## TiSiN2O in No. 9
PW91 results
remark: doubtful: it includes the strain energy of another functional's geometry
formation energy from the elements: -1.83 eV per atom

## Cs2Ag2I3Cl3 in No. 42
SCAN results
remark: doubtful: it includes the strain energy of another functional's geometry
formation energy from the elements: -1.14 eV per atom

## CrB-type YGe in No. 63
SCAN results
remark: doubtful: it includes the strain energy of another functional's geometry
formation energy from the elements: -1.00 eV per atom

## NdYTa2O8 in No. 3
SevenNet-l3i5 (machine-learned potential) results
formation energy from the elements: -3.23 eV per atom

## K2Al2ZrO6 in No. 166
MACE-MPA-0 (machine-learned potential) results
formation energy from the elements: -2.69 eV per atom

## InGa3AlP2As3 in No. 8
DFT (r2SCAN) results
formation energy from the elements: -0.49 eV per atom

## Ni3Sn3Bi in Cm
DFT-LDA results
remark: doubtful: it includes the strain energy of another functional's geometry
formation energy from the elements: -0.22 eV per atom

## GaAl2Sb3 in No. 156
DFT (PBE) results
remark: doubtful: it includes the strain energy of another functional's geometry
formation energy from the elements: -0.18 eV per atom

## Cu3Al in No. 11
DFT (r2SCAN) results
remark: doubtful: it includes the strain energy of another functional's geometry
formation energy from the elements: -0.11 eV per atom
observed: Cu3Al (phase not stated): formation enthalpy = -16.8 kcal/mol (298 K)

## Bi2Sb2SeTe5 in No. 8, 2D form, thickness 1 layer
SevenNet-l3i5+D3(BJ) (machine-learned potential) results
formation energy from the elements: -0.14 eV per atom

## Rb2SnBr2I4 in Imm2
DFT (r2SCAN) results
remark: doubtful: it includes the strain energy of another functional's geometry
formation energy from the elements: -1.27 eV per atom

## CdZnNCl in No. 160
MACE-MPA-0 (machine-learned potential) results
formation energy from the elements: -0.20 eV per atom

## NaZnSb in No. 129
PET-OMat-S (machine-learned potential) results
formation energy from the elements: -0.30 eV per atom

## MgHg2Te3 in No. 119
LAK results
remark: doubtful: it includes the strain energy of another functional's geometry
formation energy from the elements: -0.32 eV per atom

## HgCd2SeTe2 in No. 119
revPBE+D3 results
remark: doubtful: it includes the strain energy of another functional's geometry
formation energy from the elements: -0.31 eV per atom

## Ga5AlAs5Sb in No. 156
DFT (PBEsol) results
formation energy from the elements: -0.27 eV per atom

## TaW3 in R-3m
PET-OMAD-S (machine-learned potential) results
formation energy from the elements: -0.05 eV per atom

## CoPtGeSi in No. 31
PW91 results
remark: doubtful: it includes the strain energy of another functional's geometry
formation energy from the elements: -0.37 eV per atom

## FeB in No. 62
DFT (PBEsol) results
formation energy from the elements: -0.45 eV per atom
observed: formation enthalpy = -71.2 kJ/mol (powder, 298 K)

## CsKSn4Cl10 in I422
SCAN results
remark: doubtful: it includes the strain energy of another functional's geometry
formation energy from the elements: -1.44 eV per atom

## spinel MnRh2O4
DFT (PBE) results
remark: not the ground state
formation energy from the elements: -0.95 eV per atom

## Hf3Ti3Cr2N8 in Immm
SCAN results
remark: doubtful: it includes the strain energy of another functional's geometry
formation energy from the elements: -1.71 eV per atom

## In2PSb in P3m1
PET-OMat-S+D3(BJ) (machine-learned potential) results
formation energy from the elements: -0.05 eV per atom

## berndtite (SnS2) in No. 164, 2D form, thickness 1 layer
r2SCAN+D3(BJ) results
remark: doubtful: it includes the strain energy of another functional's geometry
formation energy from the elements: -0.54 eV per atom